Computed values

crystal; symmetry; theory; remark; total magnetic moment per atom [μ_B/atom]; measured
lacunar spinel AlV4S8; F-43m; vdW-DF2; -; 0.38; -
Ru2VGe; Fm-3m; r2SCAN+D4; -; 0.25; -
YGa; Cmcm; r2SCAN+D4; -; 0.13; -
Fe2As; P4/nmm; MS2; -; 0.29; -
B2 HfRu; -; r2SCAN-L; -; 0.00; -
orthorhombic CrB; -; r2SCAN+rVV10; in its own antiferromagnetic order; 0.00; -
NaYbS2; R-3m; HSE06+D3; in its own antiferromagnetic order; 0.00; saturation moment per atom = 0.4 μB (in a saturating field, in the basal plane, high-field magnetization)
UO; Fm-3m; optB86b-vdW; -; 0.95; -